{"formula": "alpha-cristobalite SiO2", "case": "(001) surface plane, 7.0 Å film", "xc": "PBE+D3", "ionization potential [eV]": 8.1, "measured": "SiO2 (amorphous): ionisation energy = 9.4 eV"}
{"formula": "In4Se3S", "sg": "Cm", "case": "sheet, 2 layers", "xc": "PBEsol+D3", "remark": "doubtful", "ionization potential [eV]": 5.6}
{"formula": "hexagonal GaS", "case": "two-dimensional crystal, 4 layers", "xc": "revPBE+D3", "ionization potential [eV]": 5.5, "measured": "GaS (P63/mmc): ionisation energy = 6.5 eV (ultraviolet photoemission in ultrahigh vacuum)"}
{"formula": "ordered Ba0.5Sr0.5Cl2", "sg": "P4/mmm", "case": "(101) surface plane, 8.2 Å film", "xc": "HSE06@PBE", "ionization potential [eV]": 8.1}
{"formula": "ordered Sn0.5Ge0.5O2", "sg": "Cmmm", "case": "(010) surface plane, 9.8 Å film", "xc": "PW91", "ionization potential [eV]": 7.1}
{"formula": "GeSi2N4", "sg": "P21/m", "case": "(010) surface plane, 7.4 Å film", "xc": "HSE06@PBE", "ionization potential [eV]": 6.7}
{"formula": "Al4In2TeSe3S2", "case": "two-dimensional crystal", "xc": "HSE06@PBE", "remark": "doubtful", "ionization potential [eV]": 6.5}
{"formula": "MoSSe", "sg": "P-3m1", "case": "sheet, 1 layer", "xc": "PBE", "remark": "doubtful", "ionization potential [eV]": 6.0}
{"formula": "CsCl", "case": "thin film exposing the (110) face, about 8 Å thick, with Rb for the outermost Cs", "xc": "PBE", "ionization potential [eV]": 5.6}
{"formula": "ordered Si0.5Ge0.5O2", "sg": "P21", "case": "(100) surface plane, 13.2 Å film", "xc": "HSE06", "ionization potential [eV]": 7.8}
{"formula": "Na2CdSnS4", "sg": "I-42m", "case": "(001) surface plane, 16.4 Å film", "xc": "HSE06@PBE", "ionization potential [eV]": 6.9}
{"formula": "rock salt SrS", "case": "(110) surface plane, 16.9 Å film", "xc": "HSE06@PBE", "ionization potential [eV]": 4.8}
{"formula": "PbCl2", "case": "two-dimensional crystal", "xc": "PBE", "ionization potential [eV]": 7.3}
{"formula": "ThGeO4", "sg": "I41/a", "case": "(001) surface, 5.7 Å film", "xc": "r2SCAN+D3(BJ)-ATM", "ionization potential [eV]": 6.9}
{"formula": "2H-SnS2", "sg": "P-3m1", "case": "sheet, 2 layers", "xc": "LDA", "ionization potential [eV]": 6.9, "measured": "SnS2 (P-3m1): ionisation energy = 6.54 eV"}
{"formula": "SnGeSe4", "case": "sheet", "xc": "HSE03", "ionization potential [eV]": 6.1}